Computed values

GeHf₂S₄Se(112̄0) (space group No. 156) by DFT (r2SCAN) -> surface energy γ 0.7 J/m2
B₂CrO₆ (space group No. 4) by r²SCAN+rVV10 -> G 41 GPa, Young's modulus 94 GPa
CaO₆Sr₂W (space group No. 87) by r²SCANh -> calculated electronic band gap 4.4 eV [measured: CaO6Sr2W (double perovskite, P21/c): band gap = 3.51 eV (powder, optical gap quoted from earlier work)]
Cu₁₅O₃₂V₉ (space group No. 12) by DFT (r2SCAN) -> volume 11 Å³ per atom
Al3SbI6 (space group Cm) by hybrid DFT (HSE06) -> calculated smallest direct gap 2.10 eV
CoOsP₇Si(010) (space group No. 7), NM calculation by DFT (r2SCAN) -> vacuum work function 5.2 eV
CuPrS₂ (space group No. 14) by DFT (r2SCAN) -> G 41 GPa, Young's modulus 105 GPa
MoTc₂Ti₂ (space group No. 166) by DFT (r2SCAN) -> net magnetization 0.0 μB/atom
romarchite (OSn) by DFT (r2SCAN) -> ΔE_f -1.4 eV/atom [measured: formation enthalpy = -280.7 kJ/mol, or -1.455 eV/atom (298 K)]
Ru3Pt (space group P-3m1) by DFT (r2SCAN) -> ΔE_f 0.0 eV/atom
FeOs (space group No. 123), NM calculation by DFT (r2SCAN) -> volume 12 Å³ per atom
O₄SnW (space group No. 14) by DFT (r2SCAN) -> equilibrium crystal shape (ECS) flatness 1.43, dominant facet family's share of the equilibrium crystal shape (ECS) area 39 %, average surface energy γ_avg of the Wulff particle 0.22 J/m2
KNO₂Ti₂(0001) (space group No. 194) by DFT (r2SCAN) -> surface energy γ 0.5 J/m2
P₂Pb₂S₆ (space group No. 14) by hybrid DFT (HSE06) -> calculated electronic band gap 3.0 eV [measured: band gap = 2.57 eV]
Te₄Th (space group No. 125) by r²SCANh -> calculated smallest direct gap 1.49 eV, calculated band gap including spin-orbit coupling 1.17 eV, ρ 6.73 g/cm^3, energy relative to competing phases 64 meV atom⁻¹
CsTi9AlSn2Sb4 (space group P-6m2) by r²SCAN+rVV10 (remark: the magnetic order is undecided) -> net magnetization 0.0 μB/atom
C₄N₄NiZn (space group No. 132) by hybrid DFT (HSE06) -> calculated smallest direct gap 5.36 eV
CsGe₃P₃ (space group No. 12) by r²SCAN+rVV10 -> volume 26 Å³ per atom
CTaW (space group No. 129) by DFT (r2SCAN) -> ρ 16.28 g/cm^3, cohesive energy E_c 8.31 eV/atom, N(E_F) 0.186 per eV per atom
NaLiBe3O4 (space group C2/m) by DFT (r2SCAN) -> G 51 GPa, Young's modulus 129 GPa
Al₅N₉Sn₇Ti₁₈(001) (space group No. 8) by DFT (r2SCAN) -> surface energy γ 0.5 J/m2
Pt₂Zn(013) (space group No. 62) by DFT (r2SCAN) -> vacuum work function 5.2 eV
spinel FeO₄V₂ by DFT (r2SCAN) -> bulk modulus K 203 GPa
SrCaCdF6 (space group P-6) by DFT (r2SCAN) -> ΔE_f -3.6 eV/atom